Simulation summary

PBE predicts that the Bi_Cd defect (site 3 of 3) in monoclinic ordered Cd0.6Hg0.4Te (space group Cm) (substitution level 1/9) (remark: doubtful) has a unit-cell parameter a of 8.220 Å and a unit-cell parameter b of 4.744 Å.

PBE predicts that a slab model of the (110) surface of HgTe (ca. 14 Å thick) has a unit-cell parameter a of 4.707 Å, a unit-cell parameter b of 6.657 Å, a mean nearest-neighbor separation of 2.827 Å and a vertical distance between the top and bottom atoms of 12.27 Å.

PBE gives the C_N defect (next to 2 B) in orthorhombic AlB2Ga2N5 (space group Imm2) (substitution level 1/25) a unit-cell parameter a of 2.902 Å, a unit-cell parameter b of 14.60 Å, a c of 4.268 Å, an average distance from the dopant site to its 2 nearest neighbors of 1.618 Å and a ΔV_atom/V_atom of 0.629 %.

PBEsol predicts that the As_Si defect (next to 2 Co and 2 Ni) in triclinic Co3NiSi8 (space group P-1) (substitution level 1/24) has a unit-cell parameter a of 3.771 Å, a unit-cell parameter b of 6.540 Å, a c of 6.529 Å, an average distance from the dopant site to its 4 nearest neighbors of 2.319 Å and a ΔV_atom/V_atom of 0.737 %.

PBE gives Au substituting for Pt (site 1 of 2) in Pt3Fe (space group P4/mmm) (1 in 24) a unit-cell parameter a of 3.931 Å, a c of 3.880 Å, an average distance from the dopant site to its 12 nearest neighbors of 2.792 Å and a ΔV_atom/V_atom of 0.507 %.

PBEsol predicts that Bi substituting for W (site 1 of 2) in WN (space group P63/mmc) (6.25% Bi) has a unit-cell parameter a of 2.871 Å, a c of 11.61 Å, an average distance from the dopant site to its 6 nearest neighbors of 2.386 Å and a ΔV_atom/V_atom of 3.446 %.

PBE+D3(BJ) predicts that the Bi_Ta defect in trigonal NbS3SeTa (space group P3m1) (substitution level 1/4) has a unit-cell parameter a of 3.414 Å, a c of 11.78 Å, an average distance from the dopant site to its 6 nearest neighbors of 2.703 Å and a ΔV_atom/V_atom of 4.786 %.

PBE gives Hf substituting for Nb (6-fold site) in Nb3B2 (space group P4/mbm) (1 in 18) a unit-cell parameter a of 6.225 Å, a c of 3.306 Å, an average distance from the dopant site to its 6 nearest neighbors of 2.502 Å and a ΔV_atom/V_atom of 0.699 %.

PBEsol gives rhombohedral InN4Sc2Y (space group R3m) a unit-cell parameter a of 3.282 Å and a c of 31.64 Å.

PBEsol predicts that the Bi_Si defect in Ni2O4Si spinel (substitution level 1/4) has a unit-cell parameter a of 8.212 Å, an average distance from the dopant site to its 4 nearest neighbors of 2.124 Å and a ΔV_atom/V_atom of 7.308 %.

As measured, CdSe (F-43m) has a = 6.05 Å (sphalerite, 298 K) and a density of 5.66 g/cm³ (zinc blende). PBEsol gives zinc-blende CdSe (space group F-43m) a unit-cell parameter a of 6.088 Å, a crystal density of 5.632 g/cm^3, a mean nearest-neighbor separation of 2.636 Å and a mean interatomic distance between selenium and its 4 nearest neighbouring atoms of 2.636 Å.

r2SCAN predicts that Pb substituting for Sb in La5Sb3 (space group P63/mcm) (1 in 12) has a unit-cell parameter a of 9.598 Å, a c of 6.694 Å, an average distance from the dopant site to its 11 nearest neighbors of 3.545 Å and a ΔV_atom/V_atom of 0.516 %.

When Hg7Rb2 (P-3m1) is measured, a = 6.843, c = 6.577 Å (Rietveld refinement of powder diffraction data). PBEsol predicts that trigonal Hg7Rb2 (space group P-3m1) has a unit-cell parameter a of 6.829 Å, a c of 6.487 Å, a crystal density of 9.983 g/cm^3, a mean nearest-neighbor separation of 3.144 Å and a mean interatomic distance between rubidium and its 18 nearest neighbouring atoms of 3.858 Å.

PBE+D3(BJ) gives the Ge_As defect in orthorhombic As (space group Cmce) (substitution level 1/24) a unit-cell parameter a of 3.720 Å, a unit-cell parameter b of 10.91 Å, a c of 4.261 Å, an average distance from the dopant site to its 3 nearest neighbors of 2.528 Å and a ΔV_atom/V_atom of -0.658 %.

PBEsol gives the Al_Ga defect in tetragonal Ga2In2K (space group I4/mmm) (25% Al doping) a unit-cell parameter a of 4.638 Å, a c of 11.63 Å, an average distance from the dopant site to its 5 nearest neighbors of 2.785 Å and a ΔV_atom/V_atom of 1.273 %.

r2SCAN predicts that the Hf_Ti defect in monoclinic N3Nb2Ti (space group P21/m) (substitution level 1/4) has a unit-cell parameter a of 2.978 Å, a unit-cell parameter b of 5.449 Å, a c of 7.872 Å, an average distance from the dopant site to its 6 nearest neighbors of 2.223 Å and a ΔV_atom/V_atom of 1.669 %.

PBE gives a 2D sheet of Bi2SbScSe2Te4 a unit-cell parameter a of 4.238 Å, a unit-cell parameter b of 7.418 Å and a vertical distance between the top and bottom atoms of 7.276 Å.

PBEsol predicts that the Hg_Ga defect in hexagonal C2GaV (space group P63mc) (25% Hg doping) (remark: doubtful) has a unit-cell parameter a of 3.340 Å, a c of 10.24 Å, an average distance from the dopant site to its 4 nearest neighbors of 2.262 Å and a ΔV_atom/V_atom of 2.934 %.

PBE gives Zr2TiN3 (space group I4/mmm) a unit-cell parameter a of 3.187 Å, a c of 13.51 Å, a crystal density of 6.593 g/cm^3, a mean nearest-neighbor separation of 2.195 Å and a minimum interatomic distance of 2.172 Å.

rVV10 predicts that the Sc_W defect in trigonal Mo3Se2Te6W (space group P3m1) (substitution level 1/4) has a unit-cell parameter a of 3.556 Å, a c of 27.94 Å, an average distance from the dopant site to its 6 nearest neighbors of 2.780 Å and a ΔV_atom/V_atom of 1.189 %.

PBEsol gives monoclinic ordered Sc0.5In0.5N (space group P2/m) a unit-cell parameter a of 5.550 Å, a unit-cell parameter b of 3.239 Å and a c of 7.929 Å.

PBEsol predicts that the P_Si defect (site 9 of 9) in rhombohedral ordered Ge0.1Si0.9 (space group R3m) (11.1% P doping) has a unit-cell parameter a of 3.892 Å, a c of 45.97 Å, an average distance from the dopant site to its 4 nearest neighbors of 2.335 Å and a ΔV_atom/V_atom of -0.993 %.

PBE predicts that trigonal MgSSeZn (space group P3m1) has a unit-cell parameter a of 4.033 Å, a c of 6.642 Å, a crystal density of 3.562 g/cm^3, a mean nearest-neighbor separation of 2.454 Å and a minimum interatomic distance of 2.434 Å.

Experimentally, OSZr (phase not stated) has a density of 4.87 g/cm³. r2SCAN gives tetragonal OSZr (space group P4/nmm) a unit-cell parameter a of 3.601 Å, a c of 6.375 Å, a crystal density of 5.595 g/cm^3, a mean nearest-neighbor separation of 2.381 Å and a minimum interatomic distance of 2.192 Å.

PBE gives the Mg_Al defect in delafossite AgAlO2 (space group R-3m) (substitution level 1/7) a unit-cell parameter a of 2.942 Å, a c of 18.33 Å, an average distance from the dopant site to its 6 nearest neighbors of 2.069 Å and a ΔV_atom/V_atom of 1.080 %.

As measured, NiSi (Pnma) has a = 5.173, b = 3.338, c = 5.605 Å (diffraction, on the paper's own axes) and a density of 5.92 g/cm³. PBEsol predicts that orthorhombic NiSi (space group Pnma) has a unit-cell parameter a of 5.139 Å, a unit-cell parameter b of 3.315 Å, a c of 5.550 Å, a crystal density of 6.096 g/cm^3, a mean nearest-neighbor separation of 2.266 Å and a minimum interatomic distance of 2.266 Å.

r2SCAN+rVV10 predicts that Ge substituting for Sb in Bi4Sb2Te9 (space group P-1) (1 in 4) has a unit-cell parameter a of 4.308 Å, a unit-cell parameter b of 10.72 Å, a c of 11.49 Å, an average distance from the dopant site to its 6 nearest neighbors of 3.040 Å and a ΔV_atom/V_atom of -1.710 %.

In the lab, AsHf (P63/mmc) shows a = 3.765, c = 12.68 Å (TiAs type, 298 K). PBEsol gives TiP-type AsHf a unit-cell parameter a of 3.757 Å, a c of 12.66 Å, a crystal density of 10.88 g/cm^3, a mean nearest-neighbor separation of 2.656 Å and a minimum interatomic distance of 2.625 Å.

PBEsol predicts that trigonal As2Ga2InP (space group P3m1) has a unit-cell parameter a of 4.045 Å, a c of 9.976 Å, a crystal density of 5.110 g/cm^3, a mean nearest-neighbor separation of 2.438 Å and a minimum interatomic distance of 2.360 Å.

In the lab, BaLi2Si (Pmmn) shows a = 4.74, b = 6.75, c = 6.25 Å (diffraction, on the paper's own axes). PBE gives orthorhombic BaLi2Si (space group Pmmn) a unit-cell parameter a of 4.667 Å, a unit-cell parameter b of 6.679 Å and a c of 6.390 Å.

PBE gives hexagonal AlCu2GaO4 (space group P-6m2) a unit-cell parameter a of 2.951 Å and a c of 23.01 Å.

rev-vdW-DF2 gives trigonal MoS3TeW (space group P3m1) a unit-cell parameter a of 3.254 Å and a c of 12.80 Å.